{"compound": "ordered W0.5Mo0.5S2", "system": "2D slab, +3% uniaxial strain in its plane, at right angles to a shortest lattice vector, other dimensions held", "method": "GFN1-xTB (tight binding)", "calculated smallest direct gap [eV]": 1.549}
{"compound": "orthorhombic LaScO3", "space_group": "Pnma", "system": "+4.5% uniaxial strain along [100]", "method": "MACE-MPA-0 (machine-learned potential)", "remark": "without LO-TO splitting", "highest zone-center phonon [cm⁻¹]": 606}
{"compound": "rock-salt TaC", "space_group": "Fm-3m", "experiment": "C44 = 153 GPa (B1, single crystal, ultrasonics), Poisson's ratio = 0.24 (298 K), Debye temperature = 489 K (calorimetric, computed per mole of metal atoms only, low-temperature specific heat)", "method": "GGA-PBE", "elastic constant C44 [GPa]": 182.2, "Poisson's ratio (Hill average)": 0.222, "longitudinal speed of sound in a polycrystal [km/s]": 6.587, "transverse speed of sound in a polycrystal [km/s]": 3.936, "elastic Debye temperature [K]": 581.4}
{"compound": "IrPtNi6Si8", "space_group": "Pm", "system": "-2.4% biaxial strain in the (001) plane", "method": "GFN1-xTB (tight binding)", "remark": "doubtful: it relaxed to a cell whose proportions differ from the given one's by over 8%", "energy relative to the unstrained cell [meV/atom]": 6.732, "mean in-plane stress, positive in tension [GPa]": -2.852}
{"compound": "TiPtNi2Si8", "space_group": "Cmmm, No. 65", "method": "GGA-PBE", "remark": "doubtful: it includes the strain energy of another functional's geometry", "formation energy [eV per atom]": -0.26}
{"compound": "Au2Ga3AlP6", "space_group": "Cm, No. 8", "method": "PET-OMat-S (machine-learned potential)", "volume [Å³ per atom]": 20.9}
{"compound": "ScGaMgO4", "space_group": "R3m, No. 160", "method": "SevenNet-l3i5+D3(BJ) (machine-learned potential)", "shear modulus (Hill average) [GPa]": 62.83, "Young's modulus (Hill average) [GPa]": 166.2, "elastic constant C11 [GPa]": 239.7, "elastic constant C12 [GPa]": 127.0, "elastic constant C13 [GPa]": 110.2, "elastic constant C33 [GPa]": 234.9}
{"compound": "Mg2InPO2", "space_group": "I4/mmm, No. 139", "method": "SevenNet-l3i5 (machine-learned potential)", "formation energy [eV per atom]": -1.53}
{"compound": "GaAl5PAs5", "space_group": "P3m1, No. 156", "system": "-1.5% biaxial strain in the (0001) plane", "method": "GFN1-xTB (tight binding)", "volume [Å³ per atom]": 17.0}
{"compound": "Co3Cu4", "space_group": "R-3m, No. 166", "system": "+3% biaxial strain in the (0001) plane", "method": "GGA-PBEsol", "strain normal to the (0001) plane [%]": -1.877}
{"compound": "HfSnO4", "space_group": "Cmmm, No. 65", "system": "+0.5% biaxial strain in the (001) plane", "method": "GGA-PBE", "calculated smallest direct gap [eV]": 2.106}
{"compound": "Ga4InP4As", "space_group": "R3m, No. 160", "method": "GFN1-xTB (tight binding)", "lowest optical phonon at the zone centre (negative if imaginary) [cm⁻¹]": 41.29}
{"compound": "Cu2CdSnO4", "space_group": "P-3m1, No. 164", "system": "+3.6% shear strain between [1-100] and [11-20]", "method": "GGA-PBEsol", "mean distance to the nearest neighbour [Å]": 1.896, "shortest distance from O to its first shell of neighbours [Å]": 1.753, "longest distance from O to its first shell of neighbours [Å]": 1.850}
{"compound": "Na2PbSnO4", "space_group": "P-6m2, No. 187", "method": "SevenNet-l3i5 (machine-learned potential)", "formation energy [eV per atom]": -1.33}
{"compound": "AgIn2", "space_group": "I4/mmm, No. 139", "experiment": "AgIn2 (I4/mcm): volume = 22.17 Å³/atom (diffraction)", "method": "LDA", "volume [Å³ per atom]": 21.0}
{"compound": "W2B", "space_group": "I4/mcm, No. 140", "method": "GGA-PBEsol", "density of states within about 0.2 eV of the Fermi level [states/eV per atom]": 0.574}
{"compound": "Sr3PbF8", "space_group": "Pm-3m, No. 221", "method": "SevenNet-0 (machine-learned potential)", "formation energy [eV per atom]": -3.54}
{"compound": "AlB2-type HfB2", "space_group": "P6/mmm", "system": "+0.8% uniaxial strain along [0001]", "method": "GGA-PBEsol", "lowest optical phonon at the zone centre (negative if imaginary) [cm⁻¹]": 446.6}
{"compound": "ordered In0.5Al0.5Sb", "space_group": "R-3m, No. 166", "method": "GGA-PBEsol", "lattice constant a [Å]": 4.105, "lattice constant c [Å]": 20.79, "density [g/cm³]": 6.325, "mean distance to the nearest neighbour [Å]": 2.887}
{"compound": "In2Ga3AlSb6", "space_group": "P3m1, No. 156", "system": "+4.5% shear strain between [1-100] and [11-20]", "method": "PBE+D3(BJ)", "energy relative to the unstrained cell [meV/atom]": 5.026, "shear stress [GPa]": 1.198}
{"compound": "PtS2", "system": "2D slab", "method": "HSE", "calculated band gap [eV]": 2.64}
{"compound": "Mg3Cd3S5Se", "space_group": "P3m1, No. 156", "method": "GGA-PBEsol", "formation energy [eV per atom]": -0.97}
{"compound": "WSSe", "space_group": "P-6m2, No. 187", "method": "optB88-vdW", "formation energy [eV per atom]": -0.77}
{"compound": "NaLuBiI", "space_group": "P4/mmm, No. 123", "method": "MACE-MPA-0 (machine-learned potential)", "remark": "without LO-TO splitting", "highest zone-center phonon [cm⁻¹]": 164}
{"compound": "Hf3VSe8", "system": "sheet", "method": "GGA-PBEsol", "remark": "doubtful", "lattice constant a [Å]": 7.192, "mean distance to the nearest neighbour [Å]": 2.572, "height between the outermost atoms [Å]": 3.258}
{"compound": "BN", "space_group": "P-6m2", "system": "-1% biaxial strain in the (0001) plane", "experiment": "unstrained BN (P-6m2): optical gap = 6.04 eV (deep-UV cryogenic micro-photoluminescence of the exciton)", "method": "GW (G₀W₀@PBEsol)", "calculated band gap [eV]": 6.03}
{"compound": "Ge8Si7C", "space_group": "Cm", "system": "at 6 GPa", "method": "LDA", "longest distance from Ge to its first shell of neighbours [Å]": 2.401, "change in volume [%]": -5.690}
{"compound": "antiperovskite Ca3NBi", "method": "r²SCAN", "calculated smallest direct gap [eV]": 0.739}
{"compound": "Pb2BiNbO6", "space_group": "Pmm2, No. 25", "method": "GGA-PBEsol", "density [g/cm³]": 8.070, "mean distance to the nearest neighbour [Å]": 2.078, "lattice constant a [Å]": 3.904, "lattice constant b [Å]": 7.922, "lattice constant c [Å]": 5.405, "mean distance from the Pb site to its 8 nearest neighbours [Å]": 2.755}
{"compound": "AlB2Sb3", "space_group": "Amm2, No. 38", "method": "HSEsol", "calculated band gap [eV]": 0.66}
{"compound": "Nb5MoC3N3", "space_group": "P3m1", "method": "SevenNet-l3i5 (machine-learned potential)", "bulk modulus [GPa]": 277}
{"compound": "tetragonal Mo5Si3", "method": "SCAN", "density of states within about 0.4 eV of the Fermi level [states/eV per atom]": 0.828}